Computed values

Within DFT (PBE), In2NAs [R3m, No. 160] ((11-20)-plane biaxial strain: -1.5%) is found to have a V/N of 21.9 Å^3/atom.

Experimentally, unstrained Ir (Fm-3m) has a volume of 14.15 Å³/atom (diffraction). hcp iridium [P63/mmc, No. 194] ((0001)-plane biaxial strain: -1%) was studied in DFT (PBE), where its V/N equals 14.4 Å^3/atom.

Within DFT (PBEsol), MoTi3Si3Ge [Pmm2, No. 25] ((001)-plane biaxial strain: +2.4%) is found to have a V/N of 14.9 Å^3/atom.

Within DFT (PBE), a free-standing 2D crystal of bismuth chloride (BiCl3) (εyy = +1.6%, other strain components zero, y in-plane and ⊥ shortest lattice vector) is found to have an EA of 4.48 eV.

Within DFT (PBE), NaCl-type zirconium monophosphide is found to have a N(E) within ~0.2 eV of EF of 0.459 states/eV per atom, a ⟨vF⟩ of 7.840 10⁵ m/s, a VRH shear modulus G of 80.65 GPa, a Hill Young's modulus EH of 203.0 GPa, a single-crystal elastic constant C11 of 346.2 GPa and a single-crystal elastic constant C12 of 36.91 GPa.

Pt2CoFe [R3m, No. 160] was studied in EAM (force field), where its ΔE (vs. Cmmm phase) equals 147.1 meV/atom.

ordered MoSe1.5Te0.5 [P3m1, No. 156] was studied in PBE+D3(BJ), where its average electron effective mass equals 0.52 m_0.

B2 RuTa [Pm-3m, No. 221] was studied in WC, where its N(E) within ~0.2 eV of EF equals 1.513 states/eV per atom and its ⟨vF⟩ equals 3.445 10⁵ m/s.

Within DFT (PBEsol), Si2CGe [Cm, No. 8] (+1.2% strain applied along the [100] axis) is found to have a N(E) within ~0.4 eV of EF of 0.174 states/eV per atom, a strain energy Es of 1.256 meV/atom and a stress along the uniaxial loading direction (positive for tension) of 1.944 GPa.

Within DFT (PBEsol), NiTi2HfSi4 [Pm, No. 6] (-1.5% strain along the [001] axis, no transverse cell relaxation) is found to have a N(E) within ~0.2 eV of EF of 0.499 states/eV per atom, a strain energy Es of 1.853 meV/atom and a stress along the uniaxial loading direction (positive for tension) of -2.709 GPa.

When Nb (Im-3m) at ambient pressure is measured, a = 3.3 Å (293 K, X-ray diffraction). When Nb (bcc, Im-3m) at ambient pressure is measured, the density is 8.58 g/cm³. Within DFT (PBEsol), bcc niobium (at 6 GPa) is found to have an a-axis lattice constant of 3.233 Å, a mass per unit volume of 9.133 g cm⁻³, a ⟨dNN⟩ of 2.800 Å, a shortest Nb–neighbor distance in the first coordination shell of 2.800 Å, a distance from Nb to its farthest first-shell neighbor of 2.800 Å and a dilatation ΔV/V of -3.061 %.

delta-hafnium nitride was studied in DFT-LDA, where its total density of states (TDOS) at EF equals 0.298 states/eV per atom and its ⟨vF⟩ equals 11.22 10⁵ m/s.

SnTiSr2O6 [Fm-3m, No. 225] was studied in PBEsol+U, where its calculated bandgap equals 3.12 eV.

In experiments on unstrained LaCuOSe (P4/nmm), a = 4.066, c = 8.812 Å. LaCuOSe [P4/nmm] (+2% uniaxial strain along [100]) was studied in DFT (PBEsol), where its cell length c equals 8.549 Å, its mass per unit volume equals 7.032 g cm⁻³, its ⟨dNN⟩ equals 2.413 Å, its shortest Cu–neighbor distance in the first coordination shell equals 2.476 Å, its distance from Cu to its farthest first-shell neighbor equals 2.500 Å and its average transverse strain equals -0.622 %.

Within rev-vdW-DF2, rhenium ditelluride (ReTe2) [P63/mmc, No. 194] is found to have a V/N of 26.1 Å^3/atom.

Within DFT (PBE), PbGe3SSe3 [R3m, No. 160] is found to have a formation energy per atom of -0.28 eV/atom.

Experiment gives PtAs2 (Pa-3) a volume of 17.70 Å³/atom (diffraction). Within r2SCAN meta-GGA, platinum diarsenide (PtAs2) [Pa-3, No. 205] is found to have a V/N of 18.1 Å^3/atom.

WMoSe4 [P-6m2] (+1.6% biaxial strain in the (0001) plane) was studied in GFN1-xTB (tight binding) (remark: doubtful: it relaxed to a cell whose proportions differ from the given one's by over 8%), where its strain energy Es equals 5.343 meV/atom and its average in-plane stress (tensile positive) equals 2.683 GPa.

When unstrained Zr0.5Ti0.5O2 (alloy, Pbcn) is measured, the highest zone-centre phonon is 799 cm⁻¹ (Raman spectroscopy). ordered Zr0.5Ti0.5O2 [Cmmm, No. 65] (+1.5% strain along the [001] axis, no transverse cell relaxation) was studied in PET-MAD-S 1.6+D3(BJ) (machine-learned potential) (remark: without LO-TO splitting), where its highest optical phonon frequency at Γ equals 788 cm⁻¹.

Zn2BaB2 [I4/mmm, No. 139] was studied in MS2 (remark: doubtful: it includes the strain energy of another functional's geometry), where its formation energy per atom equals 0.42 eV/atom.

Within DFT (PBE), mercurous molybdate (Hg2MoO4) [I4/mmm, No. 139] (in the unit cell of Hg2CrO4) is found to have a N(E) within ~0.2 eV of EF of 0.331 states/eV per atom.

TaNBr [P-3m1, No. 164] ((0001)-plane biaxial strain: +1.5%) was studied in DFT (PBE), where its N(E) within ~0.4 eV of EF equals 0.529 states/eV per atom.

Within DFT (PBEsol), PdCo2 [P-3m1, No. 164] is found to have a V/N of 12.0 Å^3/atom.

tetragonal tungsten disilicide [I4/mmm, No. 139] was studied in DFT-LDA, where its lowest optical phonon frequency at Γ (imaginary shown as negative) equals 263.6 cm⁻¹.